Compound	Space group	Case	experiment	Functional	Remark	Result
half-Heusler ZrCoSb	F-43m, No. 216	-	-	HSE03	-	calculated smallest direct gap 2.301 eV
anatase titanium dioxide	I41/amd, No. 141	-	highest zone-centre phonon = 639 cm⁻¹ (anatase, powder, Raman)	PBEsol	without LO-TO splitting	highest zone-center phonon frequency 620 cm⁻¹
orthorhombic ordered Ga0.5Al0.5As	C222, No. 21	-1.5% biaxial strain in the (010) plane	-	PBE	-	calculated band gap 1.01 eV
monoclinic Ba2Pd7Hg3O14	C2/m, No. 12	-1.2% uniaxial strain along [001]	-	r2SCAN+D3(BJ)	-	density of states within about 0.4 eV of the Fermi level 0.149 states/eV per atom
orthorhombic Re2MoO9	Cmmm, No. 65	-	-	MACE-MPA-0 (machine-learned potential)	-	volume 15.3 Å³ per atom
cubic TiS2	Fd-3m	at 4 GPa	-	PBE	-	lowest optical phonon at the zone centre (negative if imaginary) 76.61 cm⁻¹
orthorhombic CuBiO2	Immm, No. 71	-0.75% biaxial strain in the (010) plane	-	r²SCAN	-	longest distance from O to its first shell of neighbours 1.817 Å; strain normal to the (010) plane 0.397 %
tetragonal LaOCl	P4/nmm	+1.5% biaxial strain in the (001) plane	-	CHGNet 0.3.0+D3(BJ) (machine-learned potential)	-	energy relative to the unstrained cell 1.962 meV/atom; mean in-plane stress, positive in tension 1.084 GPa